{"compound": "In2S", "space_group": "P-3m1", "method": "r2SCAN-L", "near-Fermi-level density of states (DOS, window half-width ≈ 0.2 eV) [states/eV per atom]": 0.284, "mean magnitude of the group velocity on the Fermi surface [10⁵ m/s]": 7.485}
{"compound": "TlRbI₂", "space_group": "R3m", "method": "DFT-r2SCAN", "ΔEf [eV per atom]": -1.34}
{"compound": "Ga₂W", "space_group": "Cmcm", "system": "on the lattice of WAl2", "method": "DFT-PBEsol", "remark": "without LO-TO splitting", "highest optical phonon frequency at Γ [cm-1]": 265}
{"compound": "Ga₂ScZr₆N₃", "space_group": "C2/m", "method": "DFT-HSE06", "calculated VBM–CBM gap [eV]": 0.00}
{"compound": "Mg₂SrSb₂", "space_group": "P3̄m1", "method": "PET-OMat-S+D3(BJ) (machine-learned potential)", "mean atomic volume [Å³/atom]": 29.4, "measured": "volume = 29.96 Å³/atom (diffraction)"}
{"compound": "LuO₃", "space_group": "Cmcm", "method": "r2SCAN+rVV10", "calculated VBM–CBM gap [eV]": 0.00}
{"compound": "Rh₂InCu₃O₆", "space_group": "C2/m", "method": "DFT-PBEsol", "ΔEf [eV per atom]": -0.86}
{"compound": "SnCu₂Mg", "space_group": "P4/mmm", "method": "PET-OMAD-S (machine-learned potential)", "bulk elastic modulus [GPa]": 82}
{"compound": "Zn₃HgCd₂Te₆", "space_group": "P3m1", "method": "DFT-HSE06", "ΔEf [eV per atom]": -0.54}
{"compound": "Fe2Pd3Ag", "space_group": "P4/mmm", "method": "HSEsol", "near-Fermi-level density of states (DOS, window half-width ≈ 0.4 eV) [states/eV per atom]": 0.378, "spin polarization near the Fermi level [%]": -48.37, "largest single-site spin moment (m_max) [μ_B]": 3.547}
{"compound": "ScMgGe₂", "space_group": "P4/mmm", "method": "DFT-r2SCAN", "ΔEf [eV per atom]": -0.44}
{"compound": "W₃V₂Ta₂", "space_group": "R3̄m", "method": "DFT-r2SCAN", "calculated VBM–CBM gap [eV]": 0.00}
{"compound": "MoNa₂Br₆", "space_group": "R3̄", "method": "r2SCAN+rVV10", "remark": "without LO-TO splitting", "highest optical phonon frequency at Γ [cm-1]": 225}
{"compound": "Al₅PtNbTi", "space_group": "Pmm2", "method": "DFT-PBEsol", "near-Fermi-level density of states (DOS, window half-width ≈ 0.2 eV) [states/eV per atom]": 0.492, "arithmetic mean of the Voigt and Reuss shear moduli [GPa]": 84.51, "Hill-averaged Young's modulus [GPa]": 210.3, "Voigt-Reuss-Hill Poisson ratio ν_VRH": 0.244, "longitudinal sound velocity vl (polycrystalline) [km s⁻¹]": 6.290, "vt (polycrystal) [km s⁻¹]": 3.659}
{"compound": "ordered Zn₀.₇₅Cd₀.₂₅", "space_group": "Pm3̄m", "method": "optB88-vdW", "remark": "doubtful", "mean magnitude of the group velocity on the Fermi surface [10⁵ m/s]": 13.22}
{"compound": "MgGeSe₂", "space_group": "P3̄m1", "method": "PET-OMAD-S (machine-learned potential)", "remark": "without LO-TO splitting", "highest optical phonon frequency at Γ [cm-1]": 270}